Formula	Symmetry	Case	Theory	Remark	Result	experimental value
intermetallic CoCuNi2	P2/m, monoclinic	-	MACE-MPA-0 (machine-learned potential)	-	atomic volume 11 Å3/atom	-
intermetallic YNiZn4	P-6m2, hexagonal	-	r²SCAN	-	electronic DOS in a window of about ±0.2 eV centered on the Fermi energy 0.526 states/eV per atom; free-carrier plasma energy averaged over all directions 4.746 eV; free-carrier plasma energy in the ab plane 4.370 eV; intraband plasma frequency ωp (E ∥ c) 5.421 eV; mean ρ0 × λ over crystal directions 12.11 10⁻¹⁶ Ω m²; product of resistivity and electron mean free path in the ab plane 13.55 10⁻¹⁶ Ω m²	-
Al4SeS3Cl4	P3m1	-	r²SCAN+D3(BJ)	-	highest zone-center phonon frequency of the computed cell 581.6 1/cm; E_mix (ref. AlSCl and AlSeCl, both P3m1) 2.034 meV/atom	-
intermetallic TiMo2Pt	P4_2/mmc, tetragonal	-	EAM (force field)	without LO-TO splitting	highest optical phonon frequency at Γ 464 1/cm	-
NbO2	P42/mnm	on the lattice of TiO2	HSE	-	calculated band gap Eg 0.0 eV	unstrained NbO2 (I41/a): band gap = 0.88 eV
HfK2Cl2I4	C2/m, monoclinic	+1.2% axial strain in the [001] direction	RS-DDH	-	calculated band gap Eg 4.1 eV	-
calcium chromium manganese phosphide CaCrMnP2	I-4m2, tetragonal	under biaxial strain of -1.5% in the (100) plane	r²SCAN	-	electronic DOS in a window of about ±0.2 eV centered on the Fermi energy 0.516 states/eV per atom; spin polarization ratio near the Fermi energy -28.70 %; maximum site-projected spin moment 2.592 μB	-
intermetallic NbW	Imma, orthorhombic	-	r²SCAN	-	atomic volume 17 Å3/atom	-
intermetallic Ti2CuAl8	P4/mmm, tetragonal	-	HSE	-	electronic DOS in a window of about ±0.4 eV centered on the Fermi energy 0.385 states/eV per atom	-
PbCsO6I	P312, trigonal	20 GPa	GGA-PBEsol	-	calculated band gap Eg 1.1 eV	-
A15 Nb3Sb	-	4 GPa	DFT-LDA	-	atomic volume 17 Å3/atom	Nb3Sb (Pm-3n) at ambient pressure: volume = 18.19 Å³/atom (diffraction)
ordered SnS1.5Te0.5	P-3m1, trigonal	-	rev-vdW-DF2	-	atomic volume 26 Å3/atom	-
beryllium strontium arsenide Be2SrAs2	P-3m1, trigonal	-	GGA-PBEsol	-	bulk modulus B0 71 GPa	-
strontium calcium iron germanide SrCaFe4Ge4	Cmmm, orthorhombic	-	r²SCAN+rVV10	-	net magnetic moment μ 1.1 μB/atom	-
intermetallic CaAgSn3	I4mm, tetragonal	-	GGA-PBEsol	-	formation enthalpy -0.3 eV/atom	-
intermetallic ZrIrCuIn	F-43m, cubic	-	BEEF-vdW	-	formation enthalpy -0.4 eV/atom	-
intermetallic PdAuIn2	P-3m1, trigonal	under biaxial strain of +1.5% in the (0001) plane	DFT-LDA	-	calculated band gap Eg 0.0 eV	-
Ag2CaSiSTe3	Cm, monoclinic	-	r²SCAN+D3(BJ)-ATM	-	calculated band gap Eg 1.7 eV	-
TeAsBr	P3m1, trigonal	-	rVV10	-	electron effective mass m* 0.27 m₀	-
rubidium potassium technetium oxide Rb2KTcO4	I-4, tetragonal	2.5 GPa	HSE	-	calculated minimum direct band gap 2.702 eV	-
CoCs2Cl5F	I4mm, tetragonal	-	WC	doubtful: it includes the strain energy of another functional's geometry	formation enthalpy -1.6 eV/atom	-
Ga2S3	R-3c	-	vdW-DF	-	atomic volume 20 Å3/atom	Ga2S3 (Cc): volume = 21.34 Å³/atom (294 K, diffraction)
intermetallic NbMnRuIr	F-43m, cubic	under biaxial strain of +1% in the (111) plane	HSE	-	electronic DOS in a window of about ±0.2 eV centered on the Fermi energy 0.116 states/eV per atom; spin polarization ratio near the Fermi energy -7.82 %; maximum site-projected spin moment 4.295 μB; strain energy per atom 4.260 meV/atom; mean in-plane normal stress in the tension-positive convention 4.503 GPa	-
magnesium bismuth hafnium oxide MgBi2HfO6	R3, rhombohedral	-	MS0	-	atomic volume 13 Å3/atom	-